First-principles data

We ran DFT-LDA on cubic GeSnO₃ (space group Pm3̄m, No. 221) and found that its average volume per atom is 12.7 Å³ per atom.
When tetragonal RbLaIrO₄ (rubidium lanthanum iridium oxide) (space group I4mm, No. 107) ((100)-plane biaxial strain: +2%, cell clamped out of plane) is calculated with DFT (PBE), the D(E) averaged from about 0.2 eV below to about 0.2 eV above E_F is 0.564 states/eV per atom, the E_strain is 8.145 meV/atom and the average in-plane stress (σ_xx + σ_yy)/2 (tensile > 0) is 4.750 GPa.
When unstrained SrTe (Fm-3m) is measured, the smallest direct gap is 3.6 eV (optical spectroscopy). We ran GW (G0W0@PBE) on rock-salt strontium monotelluride (space group Fm3̄m, No. 225) (under uniaxial strain of +2.4% in the [001] direction, other dimensions fixed) and found that its calculated E_gap is 3.00 eV.
We ran DFT-LDA on monoclinic HfSi₂N₄ (space group Cc, No. 9) (remark: doubtful: it includes the strain energy of another functional's geometry) and found that its heat of formation is -1.41 eV/atom.
When monoclinic SrHfTa₂O₈ (strontium hafnium tantalum oxide) (space group Cm, No. 8) (+1.5% biaxial strain parallel to (001)) is calculated with DFT (PBE), the calculated direct band gap is 3.494 eV.
We ran DFT (PBEsol) on monoclinic NbTaSb₂O₁₀ (space group Pm, No. 6) (-2.4% biaxial strain parallel to (001)) and found that its calculated direct band gap is 2.125 eV.
Experimentally, unstrained SiO2 (P3221) has a volume of 12.56 Å³/atom (diffraction). When low quartz (silicon(IV) oxide) (uniaxially strained by -2% along [0001]) is calculated with DFT (PBE), the average volume per atom is 12.4 Å³ per atom.
As measured, MnO2 (pyrolusite, P42/mnm) has a density of 5.203 g/cm³ (X-ray). We ran DFT (PBEsol) on orthorhombic MnO₂ (manganese(IV) oxide) (space group Pnnm, No. 58) and found that its a is 4.336 angstrom, its unit cell dimension b is 4.412 angstrom, its lattice parameter c is 2.832 angstrom, its D_calc is 5.329 g/cc, its avg. NN distance r_NN is 1.867 angstrom and its smallest first-neighbour distance of oxygen is 1.867 angstrom.
We ran DFT (PBE) on an atomically thin sheet of ordered InSe₀.₅S₀.₅ and found that its average in-plane Young's modulus of the sheet is 50.21 N/m.
When tetragonal La₂Sb (lanthanum antimonide) (space group I4/mmm, No. 139) is calculated with DFT (PBE), the D(E) averaged from about 0.2 eV below to about 0.2 eV above E_F is 1.310 states/eV per atom.
We ran DFT-LDA on cubic lead(II) titanate (remark: doubtful) and found that its average electron effective mass is 0.64 m_0.
We ran r2SCAN meta-GGA on monoclinic ordered Sn₀.₂₅Ge₀.₃₇₅Si₀.₃₇₅ (space group Cm, No. 8) (uniaxially strained by -1.2% along [100]) (remark: doubtful: the gap is so narrow that the bands may be crossed or inverted) and found that its calculated direct band gap is 0.081 eV.
We ran optB88-vdW on orthorhombic ordered PtGe₀.₅Si₀.₅ (space group Pmma, No. 51) and found that its D(E) averaged from about 0.2 eV below to about 0.2 eV above E_F is 0.195 states/eV per atom.
When SiGe3O8 (space group C2) (-1% uniaxial strain along [010]) is calculated with DFT (PBEsol), the directionally averaged hole effective mass (harmonic mean) is 2.707 m_0, the E_strain is 0.291 meV/atom and the σ_uniaxial (tensile > 0) is -0.348 GPa.
When rhombohedral ScInO₃ (scandium indium oxide) (space group R3̄c, No. 167) is calculated with r2SCAN meta-GGA, the directionally averaged hole effective mass (harmonic mean) is 0.831 m_0.
We ran DFT (PBEsol) on L12 Pt₃Pd and found that its a is 3.903 angstrom, its D_calc is 19.32 g/cc and its avg. NN distance r_NN is 2.760 angstrom.
When HfZrSe4 (space group I-4m2) (+3% uniaxial strain along [001], other dimensions held) is calculated with DFT (PBEsol), the min. optical phonon freq. at Γ (imag. as negative) is -26.09 cm⁻¹.
We ran DFT (PBE) on trigonal ordered Ga₀.₅Al₀.₅As (space group P3m1, No. 156) (0.5 GPa) and found that its average electron effective mass is 0.06 m_0.
When cubic LiInCo₄Se₈ (lithium indium cobalt selenide) (space group F4̄3m, No. 216) is calculated with DFT-LDA (remark: doubtful: the gap is so narrow that the bands may be crossed or inverted), the calculated E_gap is 0.04 eV.
As measured, CrSBr (Pmmn) has an ordered moment of 3.09 μB (for Cr, at 1.8 K, by neutron diffraction, on a powder). When orthorhombic CrSBr (chromium thiobromide) (space group Pmmn, No. 59) is calculated with vdW-DF-cx, the largest on-site spin moment is 2.865 Bohr magnetons.
When orthorhombic Fe-Co compound Fe₂Co (space group Fmmm, No. 69) (+0.75% biaxial strain parallel to (010)) is calculated with DFT (PBEsol), the D(E) averaged from about 0.2 eV below to about 0.2 eV above E_F is 0.781 states/eV per atom, the mean magnitude of the group velocity on the Fermi surface is 3.582 10⁵ m/s, the spin polarization ratio near the Fermi energy is -31.62 %, the largest on-site spin moment is 2.441 Bohr magnetons, the E_strain is 1.467 meV/atom and the average in-plane stress (σ_xx + σ_yy)/2 (tensile > 0) is 3.052 GPa.
Experiment gives ZnTi (Pm-3m) a = 3.146 Å (B2 (CsCl type)). When CsCl-type ZnTi is calculated with DFT (PBE), the D_calc is 6.066 g/cc, the avg. NN distance r_NN is 2.720 angstrom, the a is 3.141 angstrom and the mean bond length between the Zn site and its 8 nearest neighbours is 2.720 angstrom.
We ran PET-MAD-S 1.6 (machine-learned potential) on cubic In₆NI₃ (space group Fm3̄m, No. 225) and found that its min. optical phonon freq. at Γ (imag. as negative) is -151.5 cm⁻¹.
We ran DFT (PBEsol) on rock-salt CaSe (space group Fm-3m) (+1.5% uniaxial strain along [110], other dimensions held) and found that its directionally averaged hole effective mass (harmonic mean) is 0.381 m_0, its E_strain is 1.565 meV/atom and its σ_uniaxial (tensile > 0) is 1.379 GPa.
In the lab, GaInO3 (C2/m) shows a band gap of 3.3 eV (β-Ga2O3 type, approximate). We ran HSE06@PBE on β-GaInO₃ and found that its calculated E_gap is 3.36 eV.
As measured, unstrained TiO2 (rutile, P42/mnm) has a band gap of 3.0 eV (direct). When rutile titanium(IV) oxide (+2.25% biaxial strain parallel to (001)) is calculated with PBE0, the calculated E_gap is 4.06 eV.
When an atomically thin sheet of TaS₂ (tantalum disulphide) is calculated with r2SCAN meta-GGA (remark: without LO-TO splitting), the maximum zone-center phonon frequency (no LO-TO splitting) is 399 cm⁻¹.
We ran r2SCAN meta-GGA on tetragonal Li₂ClF (space group P4/mmm, No. 123) and found that its a is 3.343 angstrom, its lattice parameter c is 4.600 angstrom, its D_calc is 2.206 g/cc and its avg. NN distance r_NN is 2.300 angstrom.
When orthorhombic WRuO₄ (tungsten ruthenium oxide) (space group Cmmm, No. 65) (-2% biaxial strain parallel to (010)) is calculated with DFT (PBE), the average volume per atom is 10.7 Å³ per atom.
When Tl3VSe4 (space group I-43m) is calculated with r2SCANh, the calculated E_gap is 2.25 eV.
We ran r2SCAN meta-GGA on trigonal CrNbCN (space group P3m1, No. 156) (+3% biaxial strain parallel to (112̄0)) and found that its D(E) averaged from about 0.2 eV below to about 0.2 eV above E_F is 0.137 states/eV per atom, its E_strain is 35.76 meV/atom and its average in-plane stress (σ_xx + σ_yy)/2 (tensile > 0) is 19.35 GPa.
In experiments on unstrained ZnTe (F-43m), the volume is 28.22 Å³/atom (diffraction). When hexagonal ZnTe (zinc telluride) (space group P6₄22, No. 181) (+1.5% biaxial strain parallel to (0001)) is calculated with DFT (PBEsol), the average volume per atom is 25.6 Å³ per atom.